DFT results

At the LDA level, AgScO2 [#166] shows a density ρ of 6.463 g/cm^3, a mean nearest-neighbor separation of 2.197 Å, a cell parameter a of 3.148 Å, a c-axis length of 16.61 Å and a mean Ag-site bond distance (CN = 6) of 2.507 Å. As measured, it has a = 3.211, c = 18.538 Å (3-layer polytype, powder). At the WC level, MgCd3Te4 [Amm2] shows a volume per atom of 34.3 Å3/atom. According to PBE, CdMn2ZnTe4 [R3m] (+0.8% uniaxial strain along [11-20]) (remark: doubtful: the gap is so narrow that the bands may be inverted) has an electron effective mass of 0.80 m_0. At the GLLB-SC level, cubic perovskite potassium magnesium trifluoride [#221] shows a calculated electronic band gap of 12.74 eV. According to rVV10, a freestanding sheet of Sn2Ge2SSe3 (+1% biaxial strain in its plane) (remark: doubtful) has an ionization potential (IP) of 4.32 eV. According to PBEsol, TaCo3 [R-3m] (+2.4% biaxial strain in the (0001) plane) has a volume per atom of 11.9 Å3/atom. In the lab, unstrained TaCo3 (R-3m) shows a volume of 12.21 Å³/atom (diffraction). According to PBEsol, Sr2MgWO6 [I4/m] (-1% biaxial strain in the (001) plane) has an energy relative to the unstrained structure of 1.951 meV atom⁻¹ and a mean in-plane normal stress in the tension-positive convention of -2.551 GPa. At the PBE level, TbFe6Ge4 [#187] shows a cell parameter a of 6.883 Å and a c-axis length of 3.840 Å.